Calculated properties

- double perovskite Ba2ZnWO6: r2SCAN highest vibration at Γ, without the longitudinal shift 813 cm⁻¹, strongest Raman line between 120 and 400 cm⁻¹ 120 cm⁻¹, scattering efficiency of the strongest Raman line between 120 and 400 cm⁻¹ 108.9 10⁻⁹ per cm and steradian, scattering efficiency of all the Raman lines between 120 and 400 cm⁻¹, longitudinal ones aside 108.9 10⁻⁹ per cm and steradian, share of the strongest Raman line between 120 and 400 cm⁻¹ in the spectrum's area 23 %; vs measured: highest zone-centre phonon = 822 cm⁻¹ (powder, Raman)
- CrSBr in P42/mmc: r²SCAN+rVV10 volume 21 Å³ per atom
- Gd2S3-type Sc2O3 in Pnma: r2SCAN magnetic moment 0.0 μB per atom
- Cd1 O6 Pb2 W1 in R3: r2SCAN formation energy -1.7 eV per atom
- C2 Ni1 Sc1 in P4/nmm: PBEsol, at 300 K with vibrations volume at 300 K with vibrations by PBEsol 10.09 Å³ per atom
- stibioclaudetite (SbAsO3): HSE06+D3, of the electrons alone, at long wavelengths birefringence 0.197, refractive index 2.028
- F6 Rb3 Tb1 in R3: r2SCAN hydrostatic piezoelectric coefficient 20.9 pC/N, least principal strain coefficient in a field along the polar axis -11.6 pC/N, largest piezoelectric shear coefficient 42.0 pC/N, largest coupling of a shear thickness vibration 14.3 %
- H5 K2 Pd1 in I4/mmm: r²SCAN+rVV10 formation energy -0.3 eV per atom
- MgIrH3 in Cmcm: PBEsol formation energy -0.3 eV per atom
- Au1 Li3 Te2 in Ibam: r²SCAN+rVV10 density 5.47 g/cm³, energy above competing phases 50 meV/atom, cohesive energy 3.13 eV/atom
- alpha-Sr3(PO4)2 in R-3m: r2SCAN density 4.52 g/cm³, energy above competing phases -48 meV/atom, cohesive energy 5.85 eV/atom; vs measured: density = 4.53 g/cm³ (trigonal)
- In1 Nb1 O3 in R3m: HSE06 calculated least direct gap 1.52 eV